Simulation summary

We ran r2SCAN meta-GGA on Hf2Zr2In (P21/m) and found that its volume is 22.4 A^3/atom.
We ran HSE06 hybrid DFT on KCdAlSb2 (Cmme) and found that its computed electronic band gap is 0.58 eV.
We ran r2SCAN+D4 on Ge4H9Br7 (P1) and found that its volume is 22.9 A^3/atom.
When Ra2BiTaO6 (R32) is calculated with HSE06 hybrid DFT, the E_f is -2.48 eV per atom.
When LiFe(PO4)(OH) (lithium iron hydroxyphosphate) (P-1) is calculated with r2SCAN meta-GGA, the volume is 9.7 A^3/atom. When it is measured, the volume is 9.71 Å³/atom (293 K, diffraction).
When Re5ScB3 (Fmmm) is calculated with r2SCAN meta-GGA, the rigidity modulus is 156 GPa and the E is 404 GPa.
When Cr3O8 (P-1) (element: Li) is calculated with r2SCAN meta-GGA, the computed Eg (Li-filled) is 1.53 eV.
We ran r2SCAN+U on Co2Sr2O5 (Pmc2_1) and found that its maximal altermagnetic spin-splitting energy is 0.15 eV, its average altermagnetic (AM) splitting of opposite-spin bands is 0.017 eV and its energy gain of the most stable altermagnetic configuration over the lowest non-altermagnetic one is 21.3 meV per magnetic atom.
When In2Zn4Ni9Ca3 (Amm2) is calculated with r2SCAN meta-GGA, the volume is 15.6 A^3/atom.
We ran r2SCAN meta-GGA on Ir3Hf7 (P6_3mc) and found that its volume is 20.6 A^3/atom.
We ran a test of r2SCAN+rVV10's magnetic order (no splitting calculated) on MnCuK2Cl6 (Pbam) and found that its HSE06-calculated average altermagnetic (AM) splitting of opposite-spin bands is 0.000 eV.
When NbN2 (P21/c) is calculated with r2SCAN meta-GGA, the magnetization M is 0.00 Bohr magnetons per atom.